Task: estimate the revPBE result for zinc blende cadmium telluride (uniaxial strain ∥ [111]: -0.5%).
Answer: calculated minimum direct energy gap 0.849 eV
Experimentally, unstrained CdTe (β, F-43m) has a band gap of 1.44 eV (300 K).

Task: estimate the AM05 result for anhydrite (CaSO4) (Cmcm) (-4.5% biaxial strain in the (010) plane, other dimensions held).
Answer: calculated minimum direct energy gap 7.142 eV

Q: What does HSE06@PBE give for Hf2CaSnO6 (Amm2, #38) (with the lattice vectors of SnSrHf2O6)?
A: The calculated minimum direct energy gap is 4.382 eV.

Q: What does PBE0@PBE give for AlGaO3 (Cm, #8) (at 3 gigapascals)?
A: The calculated minimum direct energy gap is 6.054 eV.
Measurements on AlGaO3 (alloy, R-3c) find a band gap of 6.45 eV (film, XPS energy-loss onset).

Q: What does WC give for BaSr3F8 (R-3m) (-1% biaxial strain in the (0001) plane)?
A: The calculated minimum direct energy gap is 7.035 eV.

Q: What does GW (G₀W₀@PBEsol) give for cubic perovskite strontium hafnate?
A: The calculated minimum direct energy gap is 5.829 eV.
In experiments on SrHfO3 (Pnma), the band gap is 6.1 eV (film, spectroscopic ellipsometry).

Task: estimate the AM05 result for GaInSTe (Pm, #6) (+2.4% biaxial strain parallel to (001)).
Answer: calculated minimum direct energy gap 1.063 eV

Task: estimate the r2SCAN+rVV10 result for Mo2Se3Te (Imm2, #44) (biaxially strained by +1.5% in the (010) plane, cell otherwise fixed).
Answer: calculated minimum direct energy gap 0.920 eV
Measurements on Mo2Se3Te (alloy, P63/mmc) find an optical gap of 1.42 eV (1 layer, photoluminescence peak).

Task: estimate the PBE+D3 result for a nanosheet of Sb2STe2 (in-plane strain: +1.5%, biaxial) (remark: doubtful: the k-points may have missed a band edge, or a crossing of bands).
Answer: calculated minimum direct energy gap 0.907 eV

Q: What does PBE0@PBE give for InPS4 (I-4, #82) (uniaxial strain ∥ [001]: -1.5%)?
A: The calculated minimum direct energy gap is 4.251 eV.
Experimentally, unstrained InPS4 (I-4) has a band gap of 3.44 eV.

Task: estimate the GW (G₀W₀@PBE) result for hexagonal H2CdO2 (-1% biaxial strain parallel to (0001)).
Answer: calculated minimum direct energy gap 4.029 eV

Task: estimate the GW (G₀W₀@PBE) result for PbSi2C3 (P3m1, #156).
Answer: calculated minimum direct energy gap 1.804 eV

Q: What does GW (G₀W₀@PBE) give for layered alpha-lithium metaaluminate (+2.4% biaxial strain parallel to (0001))?
A: The calculated minimum direct energy gap is 8.611 eV.

Q: What does GW (G₀W₀@PBE) give for LiBeSb (P63mc)?
A: The calculated minimum direct energy gap is 1.666 eV.

Task: estimate the DFT (PBEsol) result for alpha-quartz BeF2 (P3121).
Answer: calculated minimum direct energy gap 8.524 eV

Q: What does GW (G₀W₀@PBEsol) give for ZnCdSeTe (P3m1, #156)?
A: The calculated minimum direct energy gap is 1.252 eV.

Q: What does HSE06@PBE give for SnCdNa2S4 (I-42m, #121)?
A: The calculated minimum direct energy gap is 3.119 eV.

Q: What does HSE06@PBE give for HZO (P4/mmm, #123) (at 4 gigapascals)?
A: The calculated minimum direct energy gap is 5.268 eV.

Task: estimate the DFT (r2SCAN) result for Al2GaB3N6 (P-6m2, #187).
Answer: calculated minimum direct energy gap 2.049 eV

Q: What does HSE06+D3(BJ)-ATM give for Al5In2AsSb4P2 (Cm, #8) (uniaxial strain ∥ [100]: +1%)?
A: The calculated minimum direct energy gap is 1.264 eV.

Task: estimate the mBJ result for ZnMgSe2 (Cmmm, #65).
Answer: calculated minimum direct energy gap 3.194 eV

Q: What does MS2 give for a nanosheet of ZnCaBr4?
A: The calculated minimum direct energy gap is 3.947 eV.

Q: What does HSE06+D3(BJ) give for Mg4As2O9 (P-3c1, #165) (-1.2% biaxial strain parallel to (0001))?
A: The calculated minimum direct energy gap is 5.075 eV.

Q: What does HSE06@PBE give for Ag2KPS4 (I-42m, #121) (at 2 gigapascals)?
A: The calculated minimum direct energy gap is 2.442 eV.